DFT results

Compound & Space group & Case & Method & Remark & Result & experiment \\
\hline
Ta4ZnAlN2 & P-6m2 & - & HSE06 hybrid DFT & - & calculated bandgap energy 0.00 eV & - \\
tetragonal Ta$_{5}$Cr & P4/mmm, No. 123 & - & HSEsol & - & density of electronic states g(E) within roughly 0.2 eV on either side of the Fermi level 0.950 states/eV per atom & - \\
rhombohedral Sr$_{2}$Au$_{3}$Ge & R$\bar{3}$m, No. 166 & (0001) biaxial strain, ε = -1.5% & r2SCAN meta-GGA & - & perpendicular strain ε$_{⊥}$ along the (0001) normal 1.360 % & - \\
monoclinic HfTiSe$_{2}$Te$_{2}$ & Pm, No. 6 & - & r2SCAN meta-GGA & - & density of electronic states g(E) within roughly 0.2 eV on either side of the Fermi level 0.261 states/eV per atom & - \\
Pd5In & R32 & - & PET-MAD-S 1.6 (machine-learned potential) & - & modulus of rigidity (Hill average) 39.72 GPa; VRH Young's modulus 109.6 GPa; C$_{11}$ 213.7 GPa; C$_{12}$ 130.6 GPa; C$_{13}$ 110.2 GPa; C$_{33}$ 233.9 GPa & - \\
B1 InN & - & (110) biaxial strain, ε = -1.6% & HSE06 hybrid DFT & - & mean atomic volume 12.2 Å³ per atom & unstrained InN (P63mc): volume = 15.39 Å³/atom (diffraction) \\
orthorhombic YHfNO$_{2}$ & I2$_{1}$2$_{1}$2$_{1}$, No. 24 & - & DFT (PBEsol) & - & average electron effective mass 0.54 m₀ & - \\
tetragonal Cr$_{4}$Ir$_{3}$Rh & I4/mmm, No. 139 & - & RPA@r²SCAN & doubtful: the cell and its end members may not have kept one structure & E$_{mix}$ (ref. CrRh and CrIr, both P4/mmm) -1.932 meV per atom & - \\
orthorhombic Ag$_{2}$HgSiSe$_{4}$ & Pmn2$_{1}$, No. 31 & - & DFT-LDA & doubtful: it includes the strain energy of another functional's geometry & formation energy from the elements -0.20 eV/atom & - \\
orthorhombic Cu$_{2}$GeS$_{3}$ & Cmc2$_{1}$, No. 36 & - & vdW-DF & doubtful & hole conductivity effective mass (directional harmonic mean) 0.367 m₀ & - \\
cubic V$_{2}$MoCr & F$\bar{4}$3m, No. 216 & (001) biaxial strain, ε = -1.5% & HSE12s & - & calculated bandgap energy 0.00 eV & - \\
rhombohedral Be$_{2}$Pb$_{3}$S$_{3}$Se$_{2}$ & R$\bar{3}$m, No. 166 & - & DFT (PBEsol) & - & lowest ω$_{opt}$(Γ) (< 0 if imaginary) -134.1 cm-1 & - \\
Ti3CuAl2 & Pm & - & r2SCAN meta-GGA & - & electron-phonon coupling constant λ 0.543; mean free path l$_{e}$ of conduction electrons at 300 K 4.170 nm & - \\
rhombohedral Ti$_{2}$InB$_{6}$ & R$\bar{3}$m, No. 166 & - & DFT-LDA & doubtful: it includes the strain energy of another functional's geometry & formation energy from the elements -0.41 eV/atom & - \\
rhombohedral In$_{3}$Al$_{2}$NSb$_{4}$ & R3m, No. 160 & - & DFT (PBEsol) & - & density of electronic states g(E) within roughly 0.2 eV on either side of the Fermi level 0.163 states/eV per atom & - \\
stannite Cu2CdSiTe4 & I-42m & +0.5% biaxial strain in the (001) plane & HSE06 hybrid DFT & - & lowest ω$_{opt}$(Γ) (< 0 if imaginary) 45.12 cm-1 & - \\
W6MoSn & Pm-3 & - & r2SCAN meta-GGA & - & electron-phonon coupling constant λ 0.540; mean free path l$_{e}$ of conduction electrons at 300 K 4.547 nm & - \\
IrSi2 & Cmce & - & PET-OMat-S (machine-learned potential) & - & lowest ω$_{opt}$(Γ) (< 0 if imaginary) 90.33 cm-1 & - \\
MgScTa & I4mm & - & LAK & - & density of electronic states g(E) within roughly 0.2 eV on either side of the Fermi level 0.485 states/eV per atom; average Fermi velocity 2.539 10⁵ m/s & - \\
double perovskite Ba$_{2}$ErSbO$_{6}$ & - & - & DFT (PBEsol) & - & density of electronic states g(E) within roughly 0.2 eV on either side of the Fermi level 0.898 states/eV per atom; degree of spin polarisation around E$_{F}$ -100 %; maximum site-projected spin moment 2.842 μ_B & - \\
HgAl4As4Se & R3m & - & PET-OMAD-S+D3(BJ) (machine-learned potential) & - & C$_{44}$ 27.48 GPa; Poisson's ratio from the Hill-averaged bulk and shear moduli 0.304; longitudinal sound velocity v$_{l}$ (polycrystalline) 4.737 km s⁻¹; transverse sound velocity v$_{t}$ of the polycrystalline aggregate 2.515 km s⁻¹; elastic Debye temperature θ$_{D}$ 293.6 K & - \\
tetragonal SrAuCuSi$_{2}$ & I$\bar{4}$m2, No. 119 & +0.8% strain applied along the [001] axis & HSE06 hybrid DFT & - & mean atomic volume 18.7 Å³ per atom & - \\
monoclinic Al$_{3}$InSe$_{8}$ & Cm, No. 8 & - & r²SCAN+D3(BJ) & - & mean atomic volume 23.3 Å³ per atom & - \\
ZnC4H4S4 & C2 & - & DFT (PBEsol) & - & elastic Debye temperature θ$_{D}$ 288.8 K & - \\